Computed values

With revPBE, we obtain for a (110)-oriented surface of zinc-blende indium phosphide (10.5 Å thick) (remark: doubtful: it includes the strain energy of another functional's geometry) a specific surface energy of 0.50 J m-2. In the lab, the (110) surface of InP (F-43m) shows a surface energy of 0.86 J/m² (single crystal, (110) face, indentation bend fracture).
With GGA-PBE, we obtain for GaTiTaO6 (gallium titanium tantalum oxide) (P4_2nm, tetragonal) a cell length a of 4.682 Å and a lattice constant c of 9.065 Å.
Calculations on a (111)-oriented surface of vacancy-ordered double perovskite cesium hexachlorostannate (12.4 Å thick) with GGA-PBE yield a CBM depth below vacuum of 4.08 eV.
Calculations on VSnSe4 (vanadium tin selenide) (P2/m, monoclinic) with PBE+D3(BJ) yield a density of states within about 0.2 eV of the Fermi energy of 0.558 states/eV per atom, a spin polarization near the Fermi level of 48.10 % and a maximum spin magnetic moment on a single atom of 0.931 μ_B.
Calculations on a (001)-oriented surface of trirutile-type lithium hexafluorotitanate (13.6 Å thick) with r2SCAN+D3(BJ)-ATM yield a specific surface energy of 0.40 J m-2.
With GGA-PBEsol, we obtain for a Nb-on-Ti substitution in Hf3TiN4 (hafnium titanium nitride) (Pm-3m, cubic) (on 1 of 4 sublattice sites) (remark: doubtful) a density of states within about 0.4 eV of the Fermi energy of 0.350 states/eV per atom.
Calculations on TaNbP2 (tantalum niobium phosphide) (Pc, monoclinic) with r²SCAN yield a calculated density of 8.801 g/cm³, an average nearest-neighbor distance ⟨dNN⟩ of 2.531 Å, a cell length a of 4.710 Å, a b lattice parameter of 4.710 Å, a lattice constant c of 6.179 Å and an angle between the a and c axes of the conventional cell of 112.4 deg.
With GGA-PBEsol, we obtain for a neutral vacant La site (site 1 of 2) in La2LuYO6 (lanthanum lutetium yttrium oxide) (Pm, monoclinic) (vs. pure elements, 30 atoms/cell) a defect formation energy of 12.03 eV.
Calculations on the (010) surface of SnS (Pnma) (6.0 Å film) with GGA-PBE yield a specific surface energy of 0.42 J m-2.
Calculations on orthorhombic vanadium pentoxide (Pmmn, orthorhombic) with GGA-PBEsol yield an average volume per atom of 12.6 Å³ per atom. In experiments on it, the volume is 12.65 Å³/atom (diffraction).
Calculations on a (100)-oriented surface of AlGaN2 (aluminum gallium nitride) (Pca2_1, orthorhombic) (13.7 Å thick) with PET-OMAD-S (machine-learned potential) yield a specific surface energy of 1.98 J m-2.
Calculations on barium zirconate (BaZrO3) (Imma, orthorhombic) with GGA-PBE yield an average volume per atom of 15.2 Å³ per atom. Experiment gives BaZrO3 (Pm-3m) a volume of 14.73 Å³/atom (diffraction).